First-principles data

Task: estimate the r2SCAN+rVV10+SOC result for La4SeS3At4 in Cm.
Answer: calculated bandgap 2.08 eV

Task: estimate the WC result for NaGeO6I in P312 (remark: doubtful).
Answer: hole effective mass (harmonic mean over directions) 6.055 m_0

Task: estimate the HSE12 result for ordered Cd0.25Hg0.75S in R3m (at 0.5 GPa).
Answer: atomic volume 25.5 Å³ per atom

Q: What does HSE06 give for ScCdAlO4 in R3m (on the lattice of ScZnAlO4)?
A: The calculated bandgap is 4.17 eV.

Task: estimate the HSE06 result for LaTa2Ru3 in P4/mmm.
Answer: atomic volume 17.8 Å³ per atom

Q: What does HSE06+D3(BJ) give for SnPt2S4Se2 in P3m1 (under uniaxial strain of -1.5% in the [1-100] direction)?
A: The calculated bandgap is 0.75 eV.

Q: What does PBEsol give for YTiRh2 in P4/mmm?
A: The K0 is 152 GPa.

Q: What does HSE06 give for Ba4O3 in P-43m?
A: The calculated direct band gap is 0.711 eV.

Task: estimate the r2SCAN+rVV10 result for Y2In2AlN5 in R-3m.
Answer: average electron effective mass 0.42 m_0

Task: estimate the HSE06 result for LiSb3O4Cl2 in Amm2 (ε_biax = +3% in the (100) plane).
Answer: calculated bandgap 2.87 eV

Task: estimate the LDA result for Hg3Zn5S5Se3 in P3m1 (remark: doubtful: it includes the strain energy of another functional's geometry).
Answer: formation energy -0.53 eV atom⁻¹

Q: What does r2SCAN+SOC give for Sr2MgSb2 in Cmc21?
A: The formation energy is -1.13 eV atom⁻¹.

Q: What does r2SCAN give for Sc4Au3In in R-3m (at 3 GPa)?
A: The atomic volume is 19.5 Å³ per atom.

Task: estimate the PBEsol result for CaLa2Zn3 in P4/mmm.
Answer: K0 45 GPa

Task: estimate the SevenNet-0+D3(BJ) (machine-learned potential) result for potassium nitrite (KNO2) in C2.
Answer: minimum optical phonon frequency ω_min at the Γ point (imaginary modes negative) 97.73 cm⁻¹

Task: estimate the PBEsol result for TiTaCu in P4/nmm (at 6 GPa).
Answer: atomic volume 14.6 Å³ per atom

Task: estimate the HSE12s result for monoclinic scandium(III) oxide.
Answer: calculated bandgap 5.64 eV
Experiment gives Sc2O3 (Ia-3) a band gap of 6.0 eV (approximate).

Task: estimate the LDA result for AlB2-type vanadium diboride in P6/mmm (uniaxial [0001] strain of +3%, laterally clamped) (remark: without LO-TO splitting).
Answer: highest phonon wavenumber at q = 0 (without LO–TO splitting) 958 cm⁻¹

Task: estimate the r2SCAN result for K3NbS4 in I-43m (lattice parameters set to Tl3NbS4 values).
Answer: calculated bandgap 2.51 eV

Q: What does PBEsol+D3 give for CaCuAs in P63/mmc?
A: The atomic volume is 18.7 Å³ per atom.

Q: What does PBEsol give for BaCu2As2 in P4/mmm (on the lattice of BaPd2As2)?
A: The calculated bandgap is 0.00 eV.

Q: What does HSE06 give for BaPtSi3 in I4mm?
A: The density of states within about 0.2 eV of the Fermi energy is 0.286 states/eV per atom.

Q: What does HSE06 give for Sc4TiNbIn6 in I4/mmm?
A: The calculated bandgap is 0.00 eV.

Task: estimate the PBEsol result for lithium niobate-type magnesium titanium trioxide (under uniaxial strain of +2% in the [11-20] direction).
Answer: atomic volume 10.2 Å³ per atom
Experiment gives unstrained MgTiO3 (R-3) a volume of 10.25 Å³/atom (diffraction).